compound, space group, functional, enthalpy of formation [eV/atom], experimental value
SrPbO3, Pm-3m, RPA@r2SCAN, -1.80, "SrPbO3 (Pnma): formation enthalpy -949.4 kJ/mol (powder, 298.15 K, isoperibol solution calorimetry in 6M HCl)"